First-principles data

beta-hafnium nitride chloride | HSE06+D3 | volume 16.5 Å³/atom
orthorhombic GeB4O7 in P2_12_12, orthorhombic | r2SCAN+rVV10 | volume 9.2 Å³/atom
hexagonal CaAgP (calcium silver phosphide) in P-62m, hexagonal | DFT-r2SCAN | volume 19.9 Å³/atom [experiment: volume = 19.93 Å³/atom (diffraction)]
monoclinic Ba4Ti3Si3O16 in Pc, monoclinic | DFT-r2SCAN | volume 15.1 Å³/atom
orthorhombic ordered AuBr0.5Cl0.5 in Pmma, orthorhombic | r2SCAN+rVV10 | volume 26.1 Å³/atom
hexagonal Ca2Pb (dicalcium plumbide) in P6_3/mmc, hexagonal | DFT-r2SCAN | volume 30.9 Å³/atom
tetragonal Li2ZnAlSi2 (lithium zinc aluminum silicide) in P-4m2, tetragonal | DFT-r2SCAN | volume 16.9 Å³/atom
tetragonal YAgSn2 intermetallic in I4/mcm, tetragonal | DFT-r2SCAN | volume 23.6 Å³/atom